Crystal & Space group & Case & Theory & Remark & top zone-centre optical mode [cm^-1] & experiment \\
\hline
Pb2F2ClBr & P4mm & - & PET-MAD-S 1.6 (machine-learned potential) & without LO-TO splitting & 280 & - \\
V$_{2}$TaSn & Cmcm & -2.25% biaxial strain in the (001) plane, other dimensions held & PBEsol & without LO-TO splitting & 318 & - \\
Au$_{2}$Ni$_{3}$Sn$_{2}$ & R$\bar{3}$m & - & MACE-MPA-0 (machine-learned potential) & without LO-TO splitting & 208 & - \\
InAl4N2Sb3 & R3m & - & PET-OMat-S (machine-learned potential) & without LO-TO splitting & 673 & - \\
TlPbGaH$_{6}$ & P3m1 & - & HSE06 & without LO-TO splitting & 1577 & - \\
Cd$_{5}$SeTe$_{4}$ & I$\bar{4}$m2 & - & r2SCAN & without LO-TO splitting & 171 & - \\
Ga$_{2}$AlPSb$_{2}$ & Imm2 & - & r2SCAN & without LO-TO splitting & 376 & - \\
HfTiTe4 & P2/m & at 6 GPa & optB88-vdW & without LO-TO splitting & 260 & - \\
α-As2Te3 & C2/m & -2% biaxial strain in the (001) plane & HSE06+D3 & without LO-TO splitting & 216 & unstrained As2Te3 (alpha, monoclinic, C2/m): highest zone-centre phonon = 200 cm⁻¹ (powder, 300 K, Raman spectroscopy) \\
PdSi$_{2}$P$_{3}$ & Imm2 & - & PBEsol & without LO-TO splitting & 516 & - \\
AgZn$_{2}$InO$_{4}$ & I$\bar{4}$2m & -2% uniaxial strain along [110] & PBEsol & without LO-TO splitting & 556 & - \\
Rb$_{2}$CaF$_{4}$ & I4/mmm & - & PBE0 & without LO-TO splitting & 414 & - \\
MgY2Li & P4mm & - & PET-OMat-S (machine-learned potential) & without LO-TO splitting & 294 & - \\
Na3MoO3F3 & R3 & - & r2SCAN & without LO-TO splitting & 920 & - \\
Cu2Ag2SnSb & P4mm & - & r2SCAN & without LO-TO splitting & 179 & - \\
CrP & I41md & - & HSE06 & without LO-TO splitting & 472 & - \\
Sc$_{2}$HfN$_{3}$ & P$\bar{3}$m1 & - & HSE06 & without LO-TO splitting & 576 & - \\
SrC6 & R-3m & - & HSEsol & without LO-TO splitting & 1485 & SrC6 (stage-1 graphite intercalation compound, P63/mmc): highest zone-centre phonon = 1510 cm⁻¹ (300 K, micro-Raman) \\
BaPt$_{4}$Cd & F$\bar{4}$3m & +1% biaxial strain in the (001) plane & PET-MAD-S 1.6 (machine-learned potential) & without LO-TO splitting & 191 & - \\
Cr$_{2}$Mn & Cmcm & -1.6% biaxial strain in the (010) plane & CHGNet 0.3.0 (machine-learned potential) & without LO-TO splitting & 212 & - \\
TaNbC$_{2}$ & Pmmn & - & MACE-MPA-0 (machine-learned potential) & without LO-TO splitting & 642 & - \\
PtGe2 & Pnnm & - & PBEsol & without LO-TO splitting & 254 & - \\
Be$_{2}$STe & I$\bar{4}$2d & - & GAM & without LO-TO splitting & 567 & - \\
SnSi$_{2}$Ge$_{2}$ & Cm & at 1 GPa & PET-OMAD-S (machine-learned potential) & without LO-TO splitting & 394 & - \\
AlB$_{2}$ & P6/mmm & - & rVV10 & without LO-TO splitting & 972 & highest zone-centre phonon = 980 cm⁻¹ (hexagonal AlB2-type, Raman scattering) \\
In$_{3}$AlP$_{2}$As$_{2}$ & P3m1 & - & CHGNet 0.3.0 (machine-learned potential) & without LO-TO splitting & 253 & - \\
WFe$_{3}$ & Pm$\bar{3}$m & - & r2SCAN & without LO-TO splitting & 299 & - \\
Ru$_{2}$Si & Fm$\bar{3}$m & at 4 GPa & r2SCAN & without LO-TO splitting & 413 & - \\
Rh$_{2}$Ni$_{2}$Mg$_{3}$In & Fmmm & - & HSE06 & without LO-TO splitting & 336 & - \\
AlIn$_{3}$GeO$_{8}$ & Cm & - & r2SCAN & without LO-TO splitting & 783 & - \\
Sn$_{2}$GeSi & P$\bar{6}$m2 & - & HSE12s & without LO-TO splitting & 446 & - \\
xenotime-type LuPO$_{4}$ & - & -3% uniaxial strain along [001] & r2SCAN & without LO-TO splitting & 1085 & unstrained LuPO4 (I41/amd): highest zone-centre phonon = 1067 cm⁻¹ (295 K, micro-Raman) \\